* K₈Pb₂O₇(O₂) in #1: r2SCAN net moment 0.00 μB/atom
* intermetallic Mn₂Ga₃ in #139: r2SCAN largest atomic moment 3.29 μB, magnetisation 0.00 T, size of the spin polarisation at Fermi level 0.00 %, lead of parallel spins over the best other order -35 meV per magnetic atom
* Li₄Ca₂MgSi₂N₆ in #12: HSE06 computed band gap 4.59 eV
* SbI₂Cl in #2, light: 405, lifetime: 1, gap: HSE06, bands: semilocal: AMSET (on r2SCAN's bands) mobility of electrons in the cell 5.7 cm²/(V s), mobility of holes in the cell 4.1 cm²/(V s)
* bismuth oxide in #167: G0W0 with spin-orbit coupling computed band gap 3.06 eV; vs observed: Bi2O3 (tetragonal): band gap = 2.78 eV
* FeCrTe5 in P21/c: r2SCAN+rVV10 volume 26.3 Å³/atom
* beryllium silicon nitride in #115: r2SCAN, Reuss's bound at 300 K Reuss bulk modulus at 300 K by r2SCAN 237.6 GPa
* intermetallic BaAlSn₃ in #187: r2SCAN net moment 0.00 μB/atom
* nickel sulfide Ni₉S₈ in #225: r2SCAN net moment 0.28 μB/atom
* NiBBi in #12: r2SCAN+rVV10 net moment 0.00 μB/atom
* PtAu2O5 in Cmmm: r2SCAN net moment 0.00 μB/atom
* ruthenium oxide Ru₃O₈ in #14: r2SCAN largest atomic moment 0.74 μB, magnetisation 0.00 T
* Ga₂Sb₂S(101̄7) surface in #166: r2SCAN+rVV10 work function 5.43 eV
* potassium cobalt oxide K₉Co₇O₁₆ in #5: r2SCAN+U shear modulus 17 GPa, Young's modulus 45 GPa
* BaTi3Ga5 in P63/mmc: r2SCAN (remark: the magnetic order is undecided) largest atomic moment 0.93 μB, magnetisation 0.00 T, size of the spin polarisation at Fermi level 0.00 %, lead of parallel spins over the best other order -5 meV per magnetic atom
* MnNBr(001) surface in #59: r2SCAN+rVV10 work function 5.68 eV
* zinc nitride Zn₂N in #164: r2SCAN volume 12.7 Å³/atom
* CrTh2N3 in Immm, j: 0.5, double counting: following, bands: r2scan, kelvin: 600: r2SCAN+DMFT at 600 K with J = 0.5 eV magnetic ions' share of the states at the poorer edge of the gap by DMFT, taken as 0 if there is no gap or a wide band sets it 0.00 %
* intermetallic MnCoGa₂ in #123: r2SCAN volume 13.1 Å³/atom; vs observed: MnCoGa2 (Fm-3m): volume = 12.47 Å³/atom (diffraction)
* copper(II) selenide in #166, reaction: uptake_O2: the RPA on a reaction (on r2SCAN's orbitals) energy given off on taking up O2 by the RPA 3.06 eV per molecule
* titanium technetium oxide Ti₇Tc₃O₂₀ in #109: r2SCAN+U shear modulus 109 GPa, Young's modulus 284 GPa
* intermetallic Ti₅VCrBi in #38: r2SCAN largest atomic moment 2.94 μB, magnetisation 0.06 T, size of the spin polarisation at Fermi level 1 %, lead of parallel spins over the best other order 19 meV per magnetic atom
* Ti4MnAl3 in P4/mmm, no spin: r2SCAN density 4.47 g/cm³, cohesive energy 4.39 eV/atom, states at Fermi level 0.903 per eV per atom
* Sr₆(O₂)₇ in #11: r2SCAN density 4.47 g/cm³, energy above competing phases 21 meV/atom, cohesive energy 4.40 eV/atom, states at Fermi level 0.44 per eV per atom
* GaBN₂ in #4: r2SCAN density 4.56 g/cm³, energy above competing phases 44 meV/atom
* C18H16N4S2 in P21/c: HSE06+D3 computed least direct gap 1.57 eV, density 1.43 g/cm³, energy above competing phases 326 meV/atom
* titanium oxyfluoride in #14: r2SCAN+rVV10 volume 10.7 Å³/atom
* titanium ruthenium boride TiRu₃B₂ in #8: r2SCAN volume 11.4 Å³/atom
* K2CuSb in Cmcm, no spin: r2SCAN density 3.36 g/cm³, cohesive energy 2.45 eV/atom
* cerium copper oxide CeCu₂O₄ in #88: r2SCAN+U lead of parallel spins over the best other order -10 meV per magnetic atom
* intermetallic Y₃FeNi in #12: r2SCAN volume 23.5 Å³/atom
* Zr₂WCrB₂N₂ in #38: r2SCAN density 9.02 g/cm³, energy above competing phases 28 meV/atom, cohesive energy 6.76 eV/atom, states at Fermi level 0.16 per eV per atom